Calculated properties

In experiments on Zr2Ni (I4/mcm), the volume is 18.47 Å³/atom (diffraction). Within DFT-r2SCAN, Zr2Ni (No. 140) is found to have a cell volume per atom of 18.3 Å^3/atom.
β-sodium azide was studied in DFT-PBEsol, where its calculated direct band gap equals 4.428 eV.
Within PBE+D3(BJ), antifluorite potassium selenide (remark: doubtful) is found to have a directional harmonic mean hole mass ⟨1/m_h*⟩⁻¹ of 8.208 m₀.
Within PET-OMAD-S (machine-learned potential), NaInSe2 (No. 166) is found to have a G_VRH of 22.99 GPa, a VRH-averaged elastic modulus E of 58.02 GPa, a second-order elastic constant C11 of 81.35 GPa, a second-order elastic constant C12 of 30.30 GPa, a second-order elastic constant C13 of 23.66 GPa and a second-order elastic constant C33 of 55.81 GPa.
Measurements on ZnTe (F-43m) find a band gap of 2.28 eV (cubic, 300 K, direct). Within RPBE, ZnTe (F-43m) is found to have a calculated direct band gap of 1.049 eV.
Within r2SCAN+D3(BJ)-ATM, strontium digermanide (SrGe2) (No. 191) is found to have a density of states within about 0.2 eV of the Fermi energy of 0.422 states/eV per atom and an average electron speed at the Fermi level of 7.302 10⁵ m/s.
Within PET-OMat-S (machine-learned potential), B32 NaIn is found to have a formation energy from the elements of -0.14 eV atom⁻¹.
As measured, Mg (P63/mmc) has a volume of 23.24 Å³/atom (diffraction). Within DFT-PBE, hcp Mg (P63/mmc) is found to have a cell volume per atom of 22.8 Å^3/atom.
Within DFT-PBE, NbRu2 (No. 139) is found to have a density of states within about 0.2 eV of the Fermi energy of 0.936 states/eV per atom and an average electron speed at the Fermi level of 3.962 10⁵ m/s.
HfWMoC3 (No. 156) was studied in revPBE, where its density of states within about 0.2 eV of the Fermi energy equals 0.473 states/eV per atom.
B1 lanthanum monosulfide (-1.6% biaxial strain in the (001) plane) was studied in PET-OMat-S (machine-learned potential), where its lowest ω_opt(Γ) (< 0 if imaginary) equals 245.3 cm⁻¹.
Within DFT-r2SCAN, Ga2AlAs3 (No. 119) is found to have a calculated band-gap energy of 1.36 eV.
AuAg (No. 123) was studied in PBE+SOC, where its calculated band-gap energy equals 0.00 eV.
Within HSE06@PBE, SrAs2O6 (No. 162) is found to have a calculated direct band gap of 5.582 eV.
Within PET-OMAD-S (machine-learned potential), BaHg (R-3m) is found to have a compression modulus of 27 GPa.
C15 CaNi2 (Fd-3m) was studied in DFT-PBE, where its cell volume per atom equals 15.6 Å^3/atom.
In the lab, SiC (P63mc) shows a = 3.07 Å (6H, 300 K) and a density of 3.217 g/cm³ (6H, X-ray). Within DFT-PBEsol, 6H-silicon carbide (No. 186) is found to have a unit-cell parameter a of 3.078 Å, a c-axis length of 15.10 Å, a D_calc of 3.223 g cm⁻³, a mean distance to the closest neighbouring atom of 1.885 Å, a shortest C–neighbor distance in the first coordination shell of 1.884 Å and a first-shell C bond distance (max.) of 1.893 Å.
TiP-type zirconium monoarsenide (+2% biaxial strain in the (0001) plane, other dimensions held) was studied in PET-MAD-S 1.6 (machine-learned potential), where its strain energy per atom equals 11.61 meV atom⁻¹ and its mean in-plane normal stress in the tension-positive convention equals 4.391 GPa.
Within MACE-MPA-0 (machine-learned potential), NbCo2Cu (No. 123) is found to have a lowest ω_opt(Γ) (< 0 if imaginary) of 157.3 cm⁻¹.
Within DFT-PBEsol, ordered Mg0.5Hg0.5S (No. 115) (-3% uniaxial strain along [001], other dimensions held) is found to have an electron effective mass m* of 0.15 m₀.
ZrMo (No. 221) was studied in DFT-r2SCAN, where its density of states within about 0.2 eV of the Fermi energy equals 1.688 states/eV per atom, its average electron speed at the Fermi level equals 4.631 10⁵ m/s, its direction-averaged Drude plasma frequency equals 8.542 eV and its ⟨ρλ⟩ (orientational average) equals 3.953 10⁻¹⁶ Ω m².
ordered Mg0.5Zn0.5Se (No. 166) (-1% biaxial strain in the (0001) plane) was studied in DFT-PBEsol, where its ε_⊥ (normal to the (0001) plane) equals 0.677 %.
spinel HgAl2S4 was studied in DFT-PBEsol, where its lowest ω_opt(Γ) (< 0 if imaginary) equals 66.98 cm⁻¹, its isotropic average of the lattice thermal conductivity tensor at 300 K equals 4.041 W/mK and its κ_l,avg (300 K, no isotope scattering) equals 4.057 W/mK.
Within DFT-PBEsol, CuZnP (No. 216) is found to have a formation energy from the elements of -0.09 eV atom⁻¹.
Experimentally, ScAu (Pm-3m) has a volume of 19.14 Å³/atom (diffraction). Within DFT-PBEsol, CsCl-type ScAu is found to have a cell volume per atom of 18.9 Å^3/atom.
NbRe (No. 67) was studied in DFT-PBEsol, where its λ equals 1.624 and its electron mean free path λ (300 K) equals 3.256 nm.
Experiment gives unstrained K2Te (Fm-3m) a volume of 46.50 Å³/atom (diffraction). Within DFT-PBEsol, potassium telluride (K2Te) (No. 225) (+2% biaxial strain in the (001) plane) is found to have a cell volume per atom of 45.0 Å^3/atom.
Within DFT-PBEsol, SrAg2Si2 (No. 139) (remark: without LO-TO splitting) is found to have a highest optical phonon frequency at Γ of 407 cm⁻¹.
Within HSE06@PBE, Ga4P3As (P-4m2) is found to have a calculated direct band gap of 2.198 eV.
Zr2N2S (P-3m1) (+2% biaxial strain in the (0001) plane) was studied in WC, where its electron effective mass m* equals 0.45 m₀.
Within DFT-PBEsol, TaTiC2 (P4/mmm) is found to have a formation energy from the elements of -0.87 eV atom⁻¹.
Experiment gives CsCl (phase not stated) a bulk modulus of 18.2 GPa (adiabatic). Within DFT-PBE, B1 cesium chloride is found to have a compression modulus of 12 GPa.